DFT results

[GGA-PBE] NaScSn2O6 in I-42m: cell volume per atom = 12.5 Å³/atom
[RPBE] TaWC2 in Pmm2, #25: density of states within about 0.2 eV of the Fermi energy = 0.616 states/eV per atom, avg. Fermi velocity v_F = 3.641 10⁵ m/s
[GGA-PBE] In2Al2PAs3 in Pmm2, #25: cell volume per atom = 25.8 Å³/atom
[MACE-MPA-0 (machine-learned potential)] TiRuO4 in Pmn21, #31: cell volume per atom = 10.9 Å³/atom
[GGA-PBEsol] TiMn2 in P63/mmc, #194, (0001) in-plane biaxial strain of +1%: cell volume per atom = 12.3 Å³/atom; vs experimental value: unstrained TiMn2 (P63/mmc): volume = 13.38 Å³/atom (diffraction)
[GGA-PBEsol] MgO in Fm-3m, #225, (001) in-plane biaxial strain of +0.8%: density = 3.549 g/cm3, average nearest-neighbor distance ⟨d_NN⟩ = 2.095 Å, shortest O nearest-neighbour distance = 2.095 Å, distance from O to its farthest first-shell neighbor = 2.122 Å, out-of-plane strain normal to (001) = -0.479 %; vs experimental value: unstrained MgO (magnesia, Fm-3m): density = 3.58 g/cm³
[GGA-PBEsol] MnFeCo2Ni4 in Pmm2, #25, uniaxial strain ∥ [100]: +1%: net magnetic moment μ = 1.42 μB/atom
[r2SCAN+rVV10] CdCl2 in P-4m2, #115: cell volume per atom = 27.5 Å³/atom; vs experimental value: CdCl2 (R-3m): volume = 24.94 Å³/atom (diffraction)
[rev-vdW-DF2] H2SeO3 in P1: effective mass of electrons = 1.18 m_e
[GFN1-xTB (tight binding)] GaAlPAs in Pmm2, #25, (001) in-plane biaxial strain of -0.5%: strain energy = 0.326 meV per atom, mean in-plane stress (negative in compression) = -0.480 GPa
[HSE] cubic Ag2O: calculated smallest valence-to-conduction band gap at the same k-point = 1.218 eV; vs experimental value: band gap = 1.2 eV (approximate value)
[GGA-PBEsol] IrCu3 in Cmmm: density of states within about 0.2 eV of the Fermi energy = 0.685 states/eV per atom, avg. Fermi velocity v_F = 3.852 10⁵ m/s
[GGA-PBEsol] MnIrGa2 in P4/mmm: density = 12.01 g/cm3, average nearest-neighbor distance ⟨d_NN⟩ = 2.593 Å, lattice parameter along the a axis = 2.875 Å, cell length c = 6.468 Å, average nearest-neighbor distance at the 8-coordinate Ir site = 2.607 Å
[GGA-PBEsol] NaLaZn2Cd2P4 in Pm, #6, uniaxial strain ∥ [010]: +1%: lattice parameter along the a axis = 6.992 Å, length of lattice vector b = 4.199 Å, cell length c = 7.129 Å, density = 5.089 g/cm3, average nearest-neighbor distance ⟨d_NN⟩ = 2.585 Å, shortest Cd nearest-neighbour distance = 2.531 Å
[mBJ] ScInO3 in R32, +3% biaxial strain in the (0001) plane, other dimensions held: effective mass of electrons = 0.47 m_e
[PET-OMat-S (machine-learned potential)] Ba2CoMoO6 in Fm-3m, at 4.5 GPa: cell volume per atom = 13.2 Å³/atom; vs experimental value: Ba2CoMoO6 (Fm-3m) at ambient pressure: volume = 13.22 Å³/atom (diffraction)
[GFN1-xTB (tight binding)] ZrMoS4 in P-6m2, -2.4% biaxial strain in the (0001) plane, other dimensions held (remark: doubtful: it relaxed to a cell whose proportions differ from the given one's by over 8%): strain energy = 13.41 meV per atom, mean in-plane stress (negative in compression) = -4.831 GPa
[PBE+D3(BJ)] ZrMo2O8 in P-3m1, #164, +1.5% biaxial (0001) strain at constant perpendicular cell length: lowest ω_opt(Γ) (< 0 if imaginary) = 53.12 cm⁻¹, relative permittivity ε_r (electronic contribution, averaged over directions) = 3.949, direction-averaged n(0) = 1.987, birefringence (n_e − n_o) = -0.206
[r²SCAN] LiFeNb2O6 in Pmm2, #25, at a pressure of 8 GPa: cell volume per atom = 10.9 Å³/atom
[GFN1-xTB (tight binding)] InGaP2 in P3m1, #156: cell volume per atom = 24.1 Å³/atom
[LDA] Zr5C3Si2 in R-3m, #166 (remark: doubtful: the average over energy may be far from the value at the Fermi level itself, and can even change the other way): density of states within about 0.2 eV of the Fermi energy = 0.284 states/eV per atom
[PBE0@PBE] CdZnSe2 in P3m1, #156, at a pressure of 4 GPa: calculated smallest valence-to-conduction band gap at the same k-point = 2.515 eV; vs experimental value: CdZnSe2 (alloy, F-43m) at ambient pressure: band gap = 2.1 eV (experimental value quoted from Adachi's 2009 compilation)
[rigid-ion Morse (force field)] Mg3Co5O8 in P3m1, #156 (remark: not the ground state): lowest ω_opt(Γ) (< 0 if imaginary) = 46.56 cm⁻¹
[HSE06@PBE] alpha-LiAlO2, (11-20) in-plane biaxial strain of -0.5%: calculated bandgap = 8.78 eV
[GGA-PBEsol] Al3PAs2 in P3m1, #156, (0001) in-plane biaxial strain of -0.5%: lattice parameter along the a axis = 3.947 Å, cell length c = 9.745 Å, density = 3.306 g/cm3, average nearest-neighbor distance ⟨d_NN⟩ = 2.407 Å, shortest P nearest-neighbour distance = 2.371 Å, distance from P to its farthest first-shell neighbor = 2.398 Å
[HSE06@PBE] Tl2SiF6 in Fm-3m, #225, (111) in-plane biaxial strain of -1%: calculated smallest valence-to-conduction band gap at the same k-point = 6.016 eV
[PBE+U] NiSeO3 in Pnma, #62: lattice parameter along the a axis = 5.943 Å, length of lattice vector b = 7.637 Å, cell length c = 5.011 Å
[HSE] Hf4S5Te3 in Cm (remark: doubtful: the step to a band edge, which was taken from another method's bands, may not hold here): calculated bandgap = 0.00 eV
[LAK] RuVO4 in Cmmm: density of states within about 0.2 eV of the Fermi energy = 0.512 states/eV per atom
[GGA-PBE] Ga2AlSb3 in Cm, #8: E_form = -0.17 eV per atom
[r²SCAN] Ti4VCN4 in Immm, #71, (001) in-plane biaxial strain of -0.5%: density of states within about 0.2 eV of the Fermi energy = 0.449 states/eV per atom, strain energy = 1.012 meV per atom, mean in-plane stress (negative in compression) = -3.208 GPa
[r²SCAN] hexagonal Na3Sb, (0001) in-plane biaxial strain of +0.75%: hole effective mass (harmonic mean over directions) = 0.343 m_e, strain energy = 0.610 meV per atom, mean in-plane stress (negative in compression) = 0.439 GPa